First-principles data

r²SCAN run on In6GaN7 (I-4m2, no. 119), substitutional Al impurity at the In site (Al_In) (site 3 of 3), 16.7% Al substitution finished: computed widest gap near the Fermi level = 0.444 eV, computed gap between filled and empty levels = 0.444 eV
RS-DDH run on PbSnO3 (R-3, no. 148), substitutional Bi impurity at the Sn site (Bi_Sn), 1 of 8 replaced (remark: doubtful) finished: computed widest gap near the Fermi level = 1.842 eV; vs measured: undoped PbSnO3 (Fd-3m): band gap = 2.8 eV (powder, UV-vis diffuse reflectance)